DFT results

Crystal & Space group & Case & Functional & Remark & Result & experimental value \\
\hline
rhombohedral chromium tribromide & - & free-standing 2D crystal, N = 2 layers & vdW-DF2 & - & cleaving energy 0.29 J/m2 & - \\
calcite calcium carbonate & - & N substitutional on O (N_O), 1 in every 24 substituted & GGA-PBEsol & - & total magnetization of the cell 1 μ_B; largest local spin magnetic moment μ_spin 0.334 μ_B & - \\
Sb2SeTe2 & R3m & free-standing 2D crystal, 1-layer-thick film & HSEsol & doubtful & valence band maximum below the vacuum level 5.74 eV & - \\
BN & P-6m2 & sheet, 1 layer & HSE & - & electron affinity (EA) 0.95 eV & BN (cubic, F-43m): electron affinity = -0.3 eV \\
hafnium zirconium titanium silicide (HfZr2TiSi8) & Cm & neutral Ti-on-Zr antisite defect (Ti_Zr), 24 atoms/cell & GGA-PBE & - & mean outward relaxation of the nearest neighbours around the defect -0.045 Å; maximum atomic displacement in the host lattice 0.067 Å & - \\
Cs2BrI & P4/mmm & - & r²SCAN & doubtful & mh* (harmonic average over directions) 1.259 m_0 & - \\
tantalum molybdenum oxide (TaMoO4) & Pm & free-standing 2D crystal, 1-layer-thick film & rev-vdW-DF2 & - & calculated E_gap 0.00 eV & - \\
NbAs2 & C2/m & (100) surface, 16.3 Å film & GGA-PBEsol & - & vacuum work function 4.71 eV & - \\
potassium sodium telluride (KNaTe) & Pnma & (001)-oriented surface, t_film = 18.7 Å & HSE06@PBE & - & electron affinity (EA) 1.56 eV & - \\
Ge2SSe & Pmc21 & free-standing 2D crystal, N = 4 layers & HSE06@PBE & - & calculated min. direct gap 1.357 eV & bulk Ge2SSe (alloy, Pnma): smallest direct gap = 1.38 eV (polarised absorption and photoreflectance) \\
BiSbTe3 & R3m & free-standing 2D crystal, 1-layer-thick film & DFT-LDA & - & average electron effective mass 0.09 m_0 & - \\
InSb & - & (100) film, about 12 Å thick & rev-vdW-DF2 & - & vacuum work function 4.60 eV & - \\
HZO (HfZrO4) & Pmmn & (010)-oriented surface, t_film = 3.6 Å & HSE06@PBE & - & electron affinity (EA) 1.78 eV & - \\
Si6CN7 & Pm & dopants close together & GGA-PBEsol & - & unit-cell edge length a 7.688 Å; lattice parameter b 5.849 Å; lattice parameter c 7.695 Å; minimum distance between the two carbon atoms 2.864 Å & - \\
cerium zirconium oxide (CeZr3O8) & Pm-3m & - & RPBE & doubtful: it includes the strain energy of another functional's geometry & formation energy from the elements -3.14 eV atom⁻¹ & - \\
RbLuS2 & R-3m & neutral Rb interstitial, 28-atom cell & r2SCAN+rVV10 & - & calculated maximum gap around the Fermi energy 2.707 eV; calculated gap between the highest occupied and lowest unoccupied levels 0.000 eV & RbLuS2 (R-3m): band gap = 4.0 eV (doped, band edge in photoluminescence excitation) \\
mercury manganese oxide (HgMnO3) & Pm-3m & - & optB88-vdW & - & net spin moment 0.60 μ_B/atom & - \\
(10-10) wurtzite aluminum phosphide surface & P63mc & t_film = 10.0 Å & GGA-PBEsol & - & valence band maximum below the vacuum level 5.71 eV & - \\
1T-RhTe2 & P-3m1 & - & GGA-PBEsol & - & unit-cell edge length a 3.907 Å; lattice parameter c 5.299 Å; ρ 8.487 g cm⁻³; mean NN distance 2.635 Å; minimum nearest-neighbour distance 2.635 Å & a = 3.92 Å (CdI2 type, high-temperature phase), density = 8.26 g/cm³ (X-ray density) \\
zirconium titanium silicide (ZrTiSi2) & P21/m & (100)-oriented surface, t_film = 15.4 Å & GGA-PBE & - & vacuum work function 3.63 eV & - \\
indium gallium selenide (InGa3Se4) & P3m1 & neutral In monovacancy (V_In), 32 atoms/cell & PBE+D3(BJ) & - & mean outward relaxation of the nearest neighbours around the defect -0.077 Å; maximum atomic displacement in the host lattice 0.751 Å & - \\
In6Se3TeS2 & Cm & - & PBE+D3(BJ) & - & average electron effective mass 0.09 m_0 & - \\
NbWS4 & P-6m2 & Sb substituting for Nb, 1 in 4 & rVV10 & - & ΔE_sub 4.69 eV & - \\
molybdenum tungsten telluride (MoWTe4) & C2/m & Sb substitutional on Mo (Sb_Mo), 1 in every 4 substituted & rVV10 & - & unit-cell edge length a 29.99 Å; lattice parameter b 3.583 Å; lattice parameter c 6.382 Å; mean distance between the dopant and its 6 nearest neighbours 3.018 Å; volume change per atom 4.833 % & - \\
Ti2Mo3 & C2/m & (100) surface, 12.7 Å film & DFT-LDA & - & vacuum work function 3.69 eV & - \\
As2Se3 & C2/m & sheet, 2 layers & RPBE+D3 & doubtful: the k-points may have missed a band edge, or a crossing of bands & valence band maximum below the vacuum level 5.07 eV & - \\
lutetium scandium sulfide (Lu3ScS4) & Pm-3m & neutral S monovacancy (V_S) (next to 6 Lu), 32 atoms per supercell, pure elements as reference & r2SCAN+SOC & doubtful: it includes the strain energy of another functional's geometry & E_f 4.15 eV & - \\
(100) rutile-type cobalt fluoride surface & - & t_film = 6.9 Å & CHGNet 0.3.0 (machine-learned potential) & - & E_surf 0.40 J/m2 & - \\
orthorhombic platinum silicide & Pnma & Ir substitutional on Pt (Ir_Pt), 1 in every 16 substituted & r²SCAN & doubtful: it includes the strain energy of another functional's geometry & ΔE_sub -0.44 eV & - \\
SiGe5N8 & Cc & neutral N monovacancy (V_N) (site 2 of 8), 28 atoms/cell & DFT-LDA & doubtful & calculated maximum gap around the Fermi energy 1.153 eV & - \\
Cr3GeN & P-421m & - & PET-MAD-S 1.6 (machine-learned potential) & - & V/N 10.9 Å³ per atom & volume = 11.59 Å³/atom (diffraction) \\
Ge2SiH & - & free-standing 2D crystal, F substituted for the outermost H atoms & HSE & - & valence band maximum below the vacuum level 7.45 eV & - \\